Simulation summary

We ran rVV10 on GeBi2Te4 [R3m] and found that its mean atomic volume is 34 Å³/atom. As measured, GeBi2Te4 (R-3m) has a volume of 29.61 Å³/atom (diffraction).

When the (001) face of rock salt yttrium nitride [Fm-3m] (14.6 Å thick film) is calculated with HSE06@PBE, the calculated energy gap is 1.3 eV. In the lab, bulk YN (Fm-3m) shows a band gap of 1.5 eV.

We ran LDA (VWN) on an isolated sheet of 2H-tungsten ditelluride [P6_3/mmc] (3L) and found that its calculated minimum direct band gap is 1.012 eV.

When Yb4SeS3 [Pm-3m] is calculated with PET-OMat-S (machine-learned potential), the mean atomic volume is 20 Å³/atom.

When a sheet of HfTiSiGeTe8 is calculated with LDA+SOC (remark: doubtful: it includes the strain energy of another functional's geometry), the enthalpy of mixing from the two-dimensional end members HfTiGe2Te8 and HfTiSi2Te8 of the same structure type is 0.303 meV per atom.

We ran PBE on GaAl5As2P4 [Pm] and found that its directional harmonic mean hole mass ⟨1/mh*⟩⁻¹ is 0.286 m₀ and its alloy formation enthalpy from the Pmm2 parent compounds GaAl5As6 and GaAl5P6 is 5.537 meV per atom.

We ran PBE on the (10-11) face of alpha-zirconium [P6_3/mmc] (4.9 Å thick film) (remark: doubtful: the cells may differ in a second way, such as a distortion that only some of them made, so their differences needn't come from the stated change) and found that its work function φ is 3.8 eV. Measurements on Zr (hcp, P63/mmc) find a work function of 4.1 eV (298.15 K).

When Pd2Ni5 [C2/m] is calculated with MEAM (force field) (remark: without LO-TO splitting), the highest-frequency Γ mode without LO–TO splitting is 259 cm⁻¹.